- tetragonal CoPd [P4/mmm], +1% (001) biaxial strain: DFT (PBEsol) total magnetic moment per atom 1.1 μB per atom; vs lab value: unstrained CoPd (alloy, Fm-3m): saturation moment per atom = 1.165 μB (magnetic induction)
- Sc3GaAl4O12 [R3]: DFT (PBEsol) theoretical band-gap energy 4.6 eV
- orthorhombic dicesium trisulfide (Cs2S3) [Cmc21], +2% (010) biaxial strain, out-of-plane dimension fixed: HSE06 hybrid DFT theoretical Eg (direct) 2.457 eV
- Al3As2Sb [Imm2], +2% biaxial strain in the (001) plane: r²SCAN+D3(BJ) cell volume per atom 25 Å³/atom